Computed values

Crystal  Space group  Theory  Result  experiment
monoclinic C$_{15}$H$_{11}$ClO$_4$  P2$_1$  DFT-HSE06  calculated minimum direct band gap 3.74 eV; calculated E$_{gap}$ with SO coupling 3.74 eV  -
hexagonal ScPO$_4$ (scandium(III) phosphate)  P6$_4$22  DFT-HSE06  calculated minimum direct band gap 6.86 eV; calculated E$_{gap}$ with SO coupling 6.85 eV  ScPO4 (I41/amd): optical gap 7.5 eV (powder, exciton peak in VUV luminescence excitation spectrum)
monoclinic FrK$_5$Cl$_6$  C2/m  DFT-HSE06  calculated minimum direct band gap 6.25 eV; calculated E$_{gap}$ with SO coupling 6.12 eV; calculated lowest direct energy gap with spin–orbit effects 6.12 eV  -
monoclinic Sb$_4$O$_5$F$_2$  P2$_1$  r²SCAN+rVV10  calculated minimum direct band gap 3.40 eV; calculated E$_{gap}$ with SO coupling 3.36 eV  -
triclinic C$_{12}$H$_9$Cl$_3$INO  P$\bar{1}$  DFT-HSE06  calculated minimum direct band gap 4.18 eV; calculated E$_{gap}$ with SO coupling 4.11 eV; calculated lowest direct energy gap with spin–orbit effects 4.15 eV  -
orthorhombic KNaGeO$_3$  Pna2$_1$  DFT-HSE06  calculated minimum direct band gap 5.01 eV; calculated E$_{gap}$ with SO coupling 5.01 eV  -
monoclinic RbLaSnS$_4$  P2$_1$/m  DFT-HSE06  calculated minimum direct band gap 3.27 eV; calculated E$_{gap}$ with SO coupling 3.07 eV; calculated lowest direct energy gap with spin–orbit effects 3.27 eV  -
monoclinic Cs$_8$Fe$_2$O$_7$  P2$_1$/c  DFT-HSE06  calculated minimum direct band gap 3.04 eV  -
La2MgMoO6  P-1  GW (G0W0 from r²SCAN)  calculated minimum direct band gap 1.62 eV; calculated E$_{gap}$ with SO coupling 1.54 eV; QP weight at the VBM 0.74; quasiparticle weight at the conduction band minimum 0.73  -
triclinic C$_{20}$H$_{30}$MnN$_{16}$O$_4$S$_2$  P$\bar{1}$  r²SCAN+rVV10  calculated minimum direct band gap 1.17 eV  -
triclinic KRhHCl$_6$  P1  DFT-HSE06  calculated minimum direct band gap 1.27 eV  -
tetragonal BaSi$_2$As$_2$  P4$_2$mc  DFT-HSE06  calculated minimum direct band gap 0.91 eV; calculated E$_{gap}$ with SO coupling 0.81 eV  -